Simulation summary

According to DFT-PBEsol, Fe (Fm-3m) (remark: doubtful) has a calculated density of 9.415 g cm⁻³, an average distance from each atom to its closest neighbor of 2.406 Å, a cell length a of 3.403 Å and a ⟨d⟩ from the Fe site to its 12 NNs of 2.406 Å. As measured, Fe (Fm-3m) has a = 3.577 Å (nanostructure). As measured, Fe (cubic) has a density of 7.87 g/cm³.
According to DFT (LDA), PbCdS2 (P4/mmm) has a volume of 22.2 Å^3/atom.
According to PET-MAD-S 1.6 (machine-learned potential), Ge3HfN8Si2 (Pm, no. 6) (remark: without LO-TO splitting) has a highest phonon wavenumber at q = 0 (without LO–TO splitting) of 1005 cm-1.
At the GFN1-xTB (tight binding) level, SnGeSi (Pmm2) (+1.5% uniaxial strain along [001], other dimensions held) shows a strain energy per atom of 1.704 meV atom⁻¹ and a σ (uniaxial, tension positive) of 1.336 GPa.
At the PBE+D4 level, AsIn2Sb (Cm, no. 8) (Cm-type ordering) shows an E_f of -0.11 eV atom⁻¹.
At the PET-OMAD-S (machine-learned potential) level, BiHf2KO6 (Amm2, no. 38) ((001) biaxial strain, ε = +3%) shows a volume of 14.4 Å^3/atom.
At the PBE+D3(BJ) level, TiPb2S6 (P-3m1) shows an E_f of -0.46 eV atom⁻¹.
According to DFT-r2SCAN, Mo3N4W (P2/m, no. 10) has a density of states within about 0.4 eV of the Fermi energy of 0.430 states/eV per atom and an E − E(C2/m ordering) of 2.234 meV atom⁻¹.
According to PBE0@PBE, GeO2Sn (P4mm, no. 99) has a calculated direct band gap of 3.270 eV.
According to LDA (VWN), aluminum arsenide (F-43m, no. 216) (at the lattice parameters of AlP) has a calculated direct band gap of 2.672 eV. As measured, unstrained AlAs (zincblende, F-43m) has a smallest direct gap of 3.0 eV.
According to DFT-r2SCAN, Ba2O9SrTi3 (Amm2, no. 38) has a cell length a of 3.955 Å, a unit-cell edge length b of 16.92 Å, a lattice parameter c of 5.663 Å, a calculated density of 5.694 g cm⁻³, an average distance from each atom to its closest neighbor of 2.075 Å and a shortest Sr–X distance (X in the first shell) of 2.706 Å.
According to DFT-PBEsol, BaMoO8P2 (C2/m, no. 12) ((001) biaxial strain, ε = -0.8%) has a strain energy per atom of 0.968 meV atom⁻¹ and a mean in-plane normal stress in the tension-positive convention of -1.056 GPa.
At the PBE0 level, Al2InN6Sc3 (C2/m, no. 12) ((001) biaxial strain, ε = +1.5%) shows a calculated direct band gap of 2.697 eV.
According to PET-OMat-S (machine-learned potential), Al5In2N7 (I-4m2, no. 119) has a volume of 12.0 Å^3/atom.
According to SCAN, As3In6P2Sb (P3m1, no. 156) (remark: doubtful: it includes the strain energy of another functional's geometry) has an E_f of -0.08 eV atom⁻¹.
According to DFT (LDA), lead zirconate (P4mm, no. 99) (remark: doubtful: it includes the strain energy of another functional's geometry) has an E_f of -2.77 eV atom⁻¹.
According to DFT-PBEsol, Ag2InMg (Fm-3m, no. 225) has a volume of 18.3 Å^3/atom.
At the DFT-PBEsol level, zinc-blende boron phosphide ((001) in-plane biaxial strain of +3%, no out-of-plane cell relaxation) shows a lowest optical-branch frequency at the BZ center (negative for an imaginary mode) of 760.6 cm-1.
At the revTPSS level, IrO6Sr2V (I4/m, no. 87) (remark: doubtful: the gap is so narrow that the bands may be inverted) shows an electron effective mass m* of 0.56 m_e.
At the PET-OMat-S (machine-learned potential) level, Ge5Si3 (P3m1, no. 156) ((0001) biaxial strain, ε = -1.2%) shows a volume of 22.0 Å^3/atom.
According to DFT-PBEsol, Ti2CrCN2 (P-3m1) (-2.25% biaxial strain in the (11-20) plane) has a calculated bandgap of 0.00 eV.
At the DFT-PBEsol level, Al3C5Nb3 (P63/mmc, no. 194) (at 5 gigapascals) shows a cell length a of 3.226 Å, a lattice parameter c of 26.43 Å, a calculated density of 5.854 g cm⁻³, an average distance from each atom to its closest neighbor of 2.071 Å and a ⟨d⟩ from the Nb site to its 6 NNs of 2.274 Å.
According to MACE-MPA-0 (machine-learned potential), β-molybdenum disilicide (P6222, no. 180) has an elastic constant C44 of 173.1 GPa, a Hill-averaged Poisson ratio of 0.228, a longitudinal sound velocity v_l (polycrystalline) of 8.880 km/s, a S-wave velocity of the polycrystalline material of 5.274 km/s and a Debye temperature from elastic constants of 730.7 K. Experimentally, MoSi2 (I4/mmm) has a Poisson's ratio of 0.15 (single crystal, ultrasonic pulse echo at room temperature) and a Debye temperature of 684 K.
According to PBE+D3(BJ), MoReS4 (Cm, no. 8) has an E_f of -0.71 eV atom⁻¹.
At the PET-OMat-S+D3(BJ) (machine-learned potential) level, zinc-blende gallium nitride (remark: without LO-TO splitting) shows a highest phonon wavenumber at q = 0 (without LO–TO splitting) of 529 cm-1. Experimentally, it has a highest zone-centre phonon of 552 cm⁻¹.
At the CHGNet 0.3.0 (machine-learned potential) level, titanium (I4/mmm, no. 139) shows a relative energy vs. the P6/mmm polymorph of -17.49 meV atom⁻¹.
At the MACE-MPA-0+D3(BJ) (machine-learned potential) level, HNaO4Te (P21/c, no. 14) shows an E_f of -1.30 eV atom⁻¹.
According to PET-OMAD-S (machine-learned potential), MoSi2-type HfPd2 ((001) biaxial strain, ε = +0.8%) has a lowest optical-branch frequency at the BZ center (negative for an imaginary mode) of 127.1 cm-1.
According to DFT-PBE, Hg2S2SeTeZn2 (Pm, no. 6) ((001) biaxial strain, ε = -1.5%) has a volume of 26.3 Å^3/atom.
At the PW91 level, MgO2Zn (Pmn21, no. 31) (-2.4% strain applied along the [001] axis) shows a calculated direct band gap of 1.721 eV. When MgO2Zn (alloy, P63mc) is measured, the band gap is 4.5 eV (film).
At the DFT (LDA) level, Mo3VS4Se4 (P3m1) (+0.5% biaxial strain in the (0001) plane) shows a density of states within about 0.4 eV of the Fermi energy of 0.207 states/eV per atom, a spin polarisation of the electronic states near the Fermi level of -5.61 % and a maximum atom-resolved spin moment of 0.305 μB.
According to PBE+D3(BJ), Mo2ReS8Ti (Imm2, no. 44) (-0.5% strain applied along the [100] axis) has a cell length a of 3.140 Å, a unit-cell edge length b of 23.86 Å, a lattice parameter c of 5.513 Å, a calculated density of 5.487 g cm⁻³, an average distance from each atom to its closest neighbor of 2.387 Å and a shortest Ti–X distance (X in the first shell) of 2.381 Å.